Calculated properties

monoclinic Cd3SeTe2 (#8), As_Te defect (site 3 of 4), site fraction 1/12 by PBEsol → energy of substitution 1.42 eV
D022 VAl3 by rev-vdW-DF2 → DOS within ~0.4 eV of EF 0.291 states/eV per atom
monoclinic Ag8In2Sn (1 1 0) surface (#12), d_slab = 8.1 Å by PBEsol → surface energy per unit area 0.99 J/m2
hexagonal Na3Ca3AlP4 (#186), V_Ca^{×} defect, 44-atom supercell, referenced to the pure elements by PBEsol → E_f 4.29 eV
monoclinic KTlS (#11) by PBEsol → CBM effective mass 0.42 mₑ
orthorhombic Ti6CrIr5 (#65) by HSE06 → formation energy -0.86 eV atom⁻¹
orthorhombic TaWS4 (#59), two-dimensional crystal, 1 layer thick by r2SCAN+D3(BJ)+SOC → work function φ 5.98 eV
Fe2AlB2 (Cmmm) by HSE06 → DOS within ~0.4 eV of EF 0.168 states/eV per atom, spin polarization around the Fermi energy -1.07 %, highest spin magnetic moment among all atomic sites 1.743 μ_B; vs measured: ordered moment 1.3 μB (for Fe, 8 K, neutron powder diffraction)
α-B2O3 (#152) by HSE06@PBE → theoretical largest Eg near the Fermi energy 8.534 eV, theoretical HOMO-LUMO energy gap ΔEHL 8.534 eV; vs measured: band gap 9.0 eV (α, hexagonal)
rhombohedral Co3AgCu3 (11-20) surface (#160), d_slab = 5.1 Å by LDA → work function φ 4.37 eV
Sb8Te3 (C2/m), S substituting for Te (6-fold site), 1 in 9 by SevenNet-l3i5 (machine-learned potential) (remark: doubtful: it includes the strain energy of another functional's geometry) → energy of substitution 0.05 eV
orthorhombic V3W2Mo3 (1 0 0) surface (#71), d_slab = 7.7 Å by HSE06 → DOS within ~0.2 eV of EF 0.671 states/eV per atom
ZnMn3O7 (R-3), neutral O vacancy (next to 3 Mn), 44-atom cell by r2SCAN (remark: not the ground state) → net magnetic moment of the simulation cell (spin only) 38 μ_B, highest spin magnetic moment among all atomic sites 3.250 μ_B
cubic Sr2HfAlO6 (#225), Ca_Sr defect, site fraction 1/8 by r2SCAN+D3(BJ) → DOS within ~0.4 eV of EF 0.493 states/eV per atom
HgZn4Te5 (Imm2), (010) surface, 10.9 Å film by r2SCAN → surface energy per unit area 0.31 J/m2
monoclinic YAu4 (#12), Ag_Au defect, site fraction 1/24 by r2SCAN+SOC (remark: doubtful: it includes the strain energy of another functional's geometry) → energy of substitution 0.29 eV